Ir3Ge7-type Mo3Sb7: calculated and measured properties

Electron-phonon coupling
- expt.: 0.57 (polycrystal, by McMillan's formula, McMillan equation)
- calculated, PBEsol + SOC: 0.89
- calculated, DFT (r2SCAN): 1.24

Bulk modulus
- expt.: 117 GPa (300 K, resonant ultrasound spectroscopy)
- expt.: 112 GPa (cubic, single crystal, 300 K, inelastic x-ray scattering group velocities)
- calculated, DFT (r2SCAN): 116 GPa

Lattice constant a
- expt.: 9.569 Å (cubic Ir3Ge7-type, 300 K, powder X-ray diffraction)
- expt.: 9.568 Å (polycrystal, diffraction)
- expt.: 9.551 Å (cubic Ir3Ge7-type, powder X-ray diffraction)
- expt.: 9.559 Å (cubic Ir3Ge7-type, single crystal, X-ray diffraction)
- calculated, DFT (PBEsol): 9.54 Å
- calculated, LAK: 9.766 Å
- calculated, hybrid DFT (HSE06): 9.544 Å
- calculated, HSE06+D3: 9.39 Å
- calculated, DFT (r2SCAN): 9.62 Å
- calculated, vdW-DF-cx: 9.568 Å
- calculated, PBE0: 9.541 Å
- calculated, r2SCAN0: 9.525 Å
- calculated, DFT (PBE): 9.662 Å
- calculated, DFT (LDA): 9.481 Å
- calculated, vdW-DF2: 10.02 Å
- calculated, r2SCAN+D3: 9.563 Å
- calculated, revPBE+D3: 9.466 Å
- calculated, rev-vdW-DF2: 9.629 Å

C11
- expt.: 172 GPa (cubic, single crystal, 300 K, inelastic x-ray scattering group velocities)
- expt.: 178 GPa (300 K, resonant ultrasound spectroscopy)
- calculated, DFT (r2SCAN): 176 GPa

Superconducting temperature
- expt.: 2.2 K (Ir3Ge7 type)
- expt.: 2.35 K (in the slightly tetragonal phase below 53 K, by heat capacity, on a single crystal)
- expt.: 2.31 K
- calculated, PBEsol + SOC: 7.5 K
- calculated, r2SCAN, by McMillan's formula: 10 K
- calculated, PBEsol + SOC, by Allen and Dynes formula: 8.1 K
- calculated, PBEsol + SOC, by McMillan's formula: 7.8 K
- calculated, DFT (r2SCAN): 10 K
- calculated, r2SCAN, by Allen and Dynes formula: 11 K

C12
- expt.: 87 GPa (300 K, resonant ultrasound spectroscopy)
- expt.: 83 GPa (cubic, single crystal, 300 K, inelastic x-ray scattering group velocities)
- calculated, DFT (r2SCAN): 86.1 GPa

Debye temperature
- expt.: 283 K (polycrystal, calorimetric, relaxation calorimetry)
- calculated, OFR2: 301 K
- calculated, SCAN: 302 K
- calculated, hybrid DFT (HSE06): 308 K
- calculated, DFT (LDA): 313 K
- calculated, r2SCAN+rVV10: 307 K
- calculated, MS2: 310 K
- calculated, DFT (PBE): 296 K
- calculated, DFT (PBEsol): 308 K
- calculated, AM05: 311 K
- calculated, B3LYP: 256 K
- calculated, PBE0: 277 K
- calculated, optB88-vdW: 290 K
- calculated, BEEF-vdW: 293 K
- calculated, DFT (r2SCAN): 304 K

Resistivity at 300 K
- expt.: 160 μΩ cm (cubic Ir3Ge7-type, 295 K, electrical transport)
- calculated, PBEsol + SOC: 250 μΩ cm
- calculated, DFT (r2SCAN): 250 μΩ cm

C44
- expt.: 68 GPa (300 K, resonant ultrasound spectroscopy)
- expt.: 65 GPa (cubic, single crystal, 300 K, inelastic x-ray scattering group velocities)
- calculated, DFT (r2SCAN): 65.7 GPa